r2SCAN+U (U by linear response) gives ZrNbI5 (space group P-1, #2) (element: Nb) a band gap calculated with r2SCAN+U using its own U and without V of 1.58 eV. In experiments on Ag2HgO2 (P43212), the volume is 16.05 Å³/atom (diffraction). PBE predicts that Ag2HgO2 (space group P4_32_12, #96) has a volume of 17.3 A^3/atom. PBEsol+DMFT at 600 K predicts that MgCoCl4 (space group P2/m, #10) (double counting: following, kelvin: 600) has a DMFT lasting moment m averaged over the Co sites of 2.9 μ_B. r2SCAN+rVV10 predicts that Ba2Zn2Sb3As (space group P4mm, #99) has a total magnetic moment per atom of 0.00 Bohr magnetons per atom. the learned potential PET-MAD, at its own relaxed structure and not DFT's gives RuRh2Be2Zn (space group P-3m1, #164) a MLIP equilibrium volume V_0 of 11.60 A^3/atom, an E_form (relaxed and evaluated with an ML potential) of -0.342 eV/atom and an energy above hull (E_hull) from relaxation with only a machine learning interatomic potential of 176 meV atom⁻¹. r2SCAN+U predicts that K3FeO4 (space group I-42m) has a heat of formation of -1.45 eV/atom. HSEsol predicts that lithium tetraselenophosphate (space group I-42m, #121) has a calculated minimum direct band gap of 2.98 eV, a ρ of 3.42 g/cm³ and a decomposition energy (negative if stable) of 25 meV atom⁻¹. r2SCAN+U+rVV10 gives CaMnScO4 (space group C2, #5) a ρ of 4.30 g/cm³ and a decomposition energy (negative if stable) of 23 meV atom⁻¹. r2SCAN+U gives Cs3Co2O5 (space group P1, #1) a ρ of 4.97 g/cm³. HSE06 predicts that SrIn2Se4 (space group I422, #97) has a calculated minimum direct band gap of 2.70 eV. r2SCAN predicts that lithium magnesium orthosilicate (space group I-4, #82) has a r2SCAN electronic dielectric constant of 2.60. r2SCAN gives Li2VCl4 (space group Cmmm, #65) a volume of 19.3 A^3/atom. PBE gives BaMnPdAs2 (space group P4/mmm, #123) a ρ of 6.56 g/cm³, a decomposition energy (negative if stable) of 39 meV atom⁻¹, an E_coh per atom of 3.77 eV/atom and a DOS(E_F) of 0.40 per eV per atom. r2SCAN gives cesium manganese iodide (space group P6_3/mmc, #194) (bands: r2scan) a bandwidth W of the frontier d states of 2.42 eV, a magnitude of the largest tight-binding hopping matrix element of the frontier d bands of 0.218 eV and a spread of the on-site energies of the frontier d orbitals of 1.49 eV. G₀W₀@r2SCAN predicts that Cs2NbOBr5 (space group I4mm, #107) has a lowest direct r2SCAN+G0W0 bandgap of 3.84 eV and a smallest vertical gap minus band gap by single-shot GW on r2SCAN orbitals of 0.07 eV. r2SCAN+rVV10 gives Li2BiO2I (space group Amm2, #38) a volume of 17.8 A^3/atom.